Simulation summary

crystal, symmetry, case, method, cell volume per atom [Å³/atom], experiment
orthorhombic antimony sulfide, -, -, rVV10, 25.5, "volume 24.22 Å³/atom (128 K, diffraction)"
CaSn2Pb2S5, Imm2, -, r2SCAN+rVV10, 24.9, -
Lu10CuAu, I4/mmm, -, HSE06, 27.9, -
EuLiSF, P4/nmm, -, PBEsol, 16.4, -
Cs2AgTlCl6, Fm-3m, -, r2SCAN+SOC, 29.8, -
AlZn3, R-3m, ε_biax = +3% in the (0001) plane, r2SCAN-L, 15.3, -
Pb2SnSe2Te, P-3m1, ε_biax = +3% in the (10-10) plane, SevenNet-0 (machine-learned potential), 31.8, -
TaRh5, Cmmm, -, HSE06, 14.1, -
PdCuSn2, Fm-3m, -, rSCAN, 18.6, -
MgIn3O, Pm-3m, -, PBEsol, 21.9, -
Ba2LaNbO6, I4/m, -1.6% axial strain in the [100] direction, PET-OMAD-S (machine-learned potential), 16.0, "unstrained Ba2LaNbO6 (C2/m): volume 15.61 Å³/atom (300 K, diffraction)"
Mg6PtIn2, P-62m, -, PBEsol, 20.9, -